Simulation summary

PBE predicts that CrSi2 [P6422] (+2.4% uniaxial strain along [0001]) (remark: without LO-TO splitting) has a highest optical phonon frequency at Γ of 451 cm^-1. Measurements on CrSi2 (P6222) find a highest zone-centre phonon of 456 cm⁻¹ (the highest Raman-active mode, at 295 K, by Raman spectroscopy, on a single crystal).